Computed values

According to r²SCAN, MoCo3Ni8 in R-3m has a largest atomic moment of 1.65 μB, a magnetisation of 0.88 T, a size of the spin polarisation at Fermi level of 46 % and a lead of parallel spins over the best other order of 17 meV per magnetic atom.
At the r2SCAN+U level, LiCaMg4Cr4Si5O24As in I-4c2, no. 120 shows a largest atomic moment of 2.42 μB, a magnetisation of 0.00 T and a lead of parallel spins over the best other order of -1.2 meV per magnetic atom.
According to r2SCAN+rVV10, Ca5Sr2Rb2 in Cmcm, no. 63 has a largest atomic moment of 0.04 μB, a magnetisation of 0.01 T, a size of the spin polarisation at Fermi level of 14 % and a lead of parallel spins over the best other order of 10 meV per magnetic atom.
At the r2SCAN+U level, Ti4Fe3CaO12 in Im-3, no. 204 (remark: the magnetic order is undecided) shows a largest atomic moment of 3.42 μB, a magnetisation of 0.67 T and a lead of parallel spins over the best other order of 0.0 meV per magnetic atom. Measurements on it find an ordered moment of 3.78 μB (for Fe, 1.5 K, neutron powder diffraction).
At the r²SCAN level, NaMnZnIn14As16 in C2 shows a largest atomic moment of 4.03 μB, a magnetisation of 0.05 T, a size of the spin polarisation at Fermi level of 66 % and a lead of parallel spins over the best other order of 47 meV per magnetic atom.
According to r2SCAN+rVV10, In4MnON4 in Cmc2_1, no. 36 has a largest atomic moment of 3.93 μB, a magnetisation of 0.00 T and a lead of parallel spins over the best other order of -67 meV per magnetic atom.
According to r²SCAN, IrRuFeGe in P4/nmm, no. 129 has a largest atomic moment of 3.36 μB, a magnetisation of 0.96 T, a size of the spin polarisation at Fermi level of 21 % and a lead of parallel spins over the best other order of 32 meV per magnetic atom.
According to r2SCAN+U+rVV10, CuSi2O5 in Pbam, no. 55 (remark: the magnetic order is undecided) has a largest atomic moment of 0.76 μB, a magnetisation of 0.13 T and a lead of parallel spins over the best other order of 0.3 meV per magnetic atom.
At the r2SCAN+rVV10 level, CoHf2Te2 in C2/m shows a largest atomic moment of 1.19 μB, a magnetisation of 0.00 T, a size of the spin polarisation at Fermi level of 0.00 % and a lead of parallel spins over the best other order of -17 meV per magnetic atom.
According to r2SCAN+rVV10, Mg2Ca3As3 in P6_3/mcm, no. 193 (remark: the magnetic order is undecided) has a largest atomic moment of 0.06 μB, a magnetisation of 0.05 T and a size of the spin polarisation at Fermi level of 58 %.
At the r2SCAN+U level, IrNi16CuO18 in P312, no. 149 shows a largest atomic moment of 1.67 μB, a magnetisation of 0.14 T and a lead of parallel spins over the best other order of -91 meV per magnetic atom.
According to r²SCAN, MnScP in P4/nmm, no. 129 has a largest atomic moment of 3.14 μB, a magnetisation of 0.76 T, a size of the spin polarisation at Fermi level of 57 % and a lead of parallel spins over the best other order of 11 meV per magnetic atom.
According to r²SCAN, AlCd2Ti3 in P4mm, no. 99 (remark: the magnetic order is undecided) has a largest atomic moment of 0.58 μB, a magnetisation of 0.00 T and a size of the spin polarisation at Fermi level of 0.00 %.
According to r²SCAN, fcc Fe in Fm-3m has a largest atomic moment of 2.93 μB, a magnetisation of 2.70 T, a size of the spin polarisation at Fermi level of 65 % and a lead of parallel spins over the best other order of 296 meV per magnetic atom. When it is measured, the ordered moment is 0.7 μB (γ (fcc), for Fe, approximate, metastable γ-Fe at low temperature). When Fe (fcc, Fm-3m) is measured, the saturation moment per atom is 2.5 μB (film, metastable fcc, epitaxial, high-spin, lattice constant 3.65 A).
At the r2SCANh level, Ti4Sn11MoO32 in Fmmm (remark: the magnetic order is undecided) shows a largest atomic moment of 1.06 μB and a magnetisation of 0.04 T.
At the r²SCAN level, Ir3Co17Th4 in P-62m, no. 189 shows a largest atomic moment of 1.87 μB, a magnetisation of 0.89 T, a size of the spin polarisation at Fermi level of 62 % and a lead of parallel spins over the best other order of 63 meV per magnetic atom.
At the HSE06 level, brunogeierite (iron orthogermanate) shows a largest atomic moment of 3.48 μB and a lead of parallel spins over the best other order of -3 meV per magnetic atom. Experiment gives it an ordered moment of 3 μB (for Fe, give or take 0.1, in a non-coplanar order with six propagation vectors, by neutron diffraction, on a single crystal).
According to HSE06, W12In11CuO48 in P1, no. 1 (remark: the magnetic order is undecided) has a largest atomic moment of 0.40 μB and a magnetisation of 0.00 T.
According to r²SCAN, PdRuFe7V in P4mm, no. 99 (remark: the magnetic order is undecided) has a largest atomic moment of 3.15 μB, a magnetisation of 0.00 T, a size of the spin polarisation at Fermi level of 0.00 % and a lead of parallel spins over the best other order of 0.0 meV per magnetic atom.
At the r²SCAN level, VNbZn2La4O12 in P-1, no. 2 (remark: the magnetic order is undecided) shows a largest atomic moment of 1.47 μB, a magnetisation of 0.09 T and a lead of parallel spins over the best other order of 0.0 meV per magnetic atom.
At the r2SCAN+U level, MnCaSi2O6 in C2/c, no. 15 shows a largest atomic moment of 4.22 μB, a magnetisation of 0.00 T and a lead of parallel spins over the best other order of -9 meV per magnetic atom.
At the r²SCAN level, Al24ZrGe4TcO48 in P2, no. 3 (remark: the magnetic order is undecided) shows a largest atomic moment of 1.67 μB, a magnetisation of 0.04 T and a lead of parallel spins over the best other order of 0.0 meV per magnetic atom.
At the r²SCAN level, V2O in P21/c shows a largest atomic moment of 1.15 μB, a magnetisation of 0.00 T and a size of the spin polarisation at Fermi level of 0.00 %.
At the r²SCAN level, TiCuSe2 in R3m, no. 160 (remark: the magnetic order is undecided) shows a largest atomic moment of 0.82 μB, a magnetisation of 0.15 T, a size of the spin polarisation at Fermi level of 95 % and a lead of parallel spins over the best other order of -1 meV per magnetic atom.
At the r2SCAN+U level, W8Cu8BiBa15O48 in Pm, no. 6 (remark: the magnetic order is undecided) shows a largest atomic moment of 0.67 μB, a magnetisation of 0.08 T, a size of the spin polarisation at Fermi level of 100 % and a lead of parallel spins over the best other order of 0.0 meV per magnetic atom.
At the r2SCANh level, WAgO3 in Pm-3m, no. 221 shows a largest atomic moment of 0.11 μB and a magnetisation of 0.05 T.
At the r²SCAN level, V6Hf2Co2TlNa5O24 in C2, no. 5 (remark: the magnetic order is undecided) shows a largest atomic moment of 2.54 μB, a magnetisation of 0.13 T and a lead of parallel spins over the best other order of 0.0 meV per magnetic atom.
At the r2SCAN+U level, Sr7AgCu24O32 in Cmmm shows a largest atomic moment of 0.62 μB, a magnetisation of 0.00 T and a size of the spin polarisation at Fermi level of 0.00 %.
According to r2SCAN+U+rVV10, Mo2Ta2Ni6O17 in R32, no. 155 has a largest atomic moment of 1.70 μB, a magnetisation of 0.00 T and a lead of parallel spins over the best other order of -14 meV per magnetic atom.
According to r2SCAN+rVV10, CoRb3Se3 in Cmce, no. 64 has a largest atomic moment of 2.54 μB, a magnetisation of 0.00 T and a lead of parallel spins over the best other order of -11 meV per magnetic atom.
According to r²SCAN, IrO2 in P-3m1 (remark: the magnetic order is undecided) has a largest atomic moment of 0.17 μB, a magnetisation of 0.13 T, a size of the spin polarisation at Fermi level of 6 % and a lead of parallel spins over the best other order of 1 meV per magnetic atom.
According to r²SCAN, Ir4Rh2Cr in C2/m, no. 12 has a largest atomic moment of 2.44 μB, a magnetisation of 0.00 T, a size of the spin polarisation at Fermi level of 0.00 % and a lead of parallel spins over the best other order of -33.8 meV per magnetic atom.